formula  symmetry  case  method  remark  result  measured
rocksalt PbSe  Fm3̄m, No. 225  +5.4% shear, axes [001] and [110]  LDA  without LO-TO splitting  highest zone-center phonon 54 cm-1  unstrained PbSe (rock-salt, Fm-3m): zone-centre TO phonon = 5.5 meV
YLaNi4Ga2  P-6m2  -  HSE06  -  volume 17.2 Å³/atom  -
Pt₄Ti₃  I4/mmm, No. 139  -  MACE-MPA-0 (machine-learned potential)  -  lowest optical phonon at the zone centre (negative if imaginary) 59.75 cm⁻¹  -
CuCaSi₃  I4mm, No. 107  -  PBEsol  without LO-TO splitting  highest zone-center phonon 396 cm-1  -
LiKTe  Pnma, No. 62  -  CAM-B3LYP  -  volume 29.5 Å³/atom  LiKTe (P4/nmm): volume = 30.12 Å³/atom (diffraction)
BaClBr  P4/nmm  on the lattice of SrClBr  WC  -  computed smallest direct gap 4.716 eV  -
Ge₃Si  R3m, No. 160  biaxial ε∥ = +1%, (0001) plane  GW (G0W0@HSE06)  -  computed smallest direct gap 1.050 eV  -
KFrF₂  R3̄m, No. 166  -  r2SCAN+D3(BJ)  doubtful  hole mass (harmonic mean over directions) 3.209 m_e  -
LiLaO₂  P6₃/mmc, No. 194  -  HSE06  -  computed smallest direct gap 4.767 eV  -
AlNiRuNb  I4̄m2, No. 119  6 GPa  PBEsol  -  volume 13.5 Å³/atom  -
MoNb₇W₄  I4/mmm, No. 139  -  r2SCAN  -  volume 17.0 Å³/atom  -
Sr2CdSe2F2  P-4m2  -  PBEsol  -  lowest optical phonon at the zone centre (negative if imaginary) 60.87 cm⁻¹; mean electronic relative permittivity 4.983; long-wavelength refractive index (mean over directions) 2.232  -
AlMgIrTi  F4̄3m, No. 216  -  PET-OMat-S (machine-learned potential)  -  mean lattice thermal conductivity at 300 K 8.843 W/(m K); mean lattice thermal conductivity at 300 K with a single isotope of each element 8.955 W/(m K)  -
BaCa4Mg  P4/mmm  -  r2SCAN  -  volume 42.8 Å³/atom  -
Rh₂Ta  P2₁/m, No. 11  -  HSE06  -  computed band gap 0.00 eV  -
Pd3Hg  I4/mmm  -  PBEsol+DMFT  -  largest lasting moment of a d shell in the paramagnet 0.022 μB; largest instantaneous moment of a d shell 0.579 μB; mass enhancement of the quasiparticles 1.045  -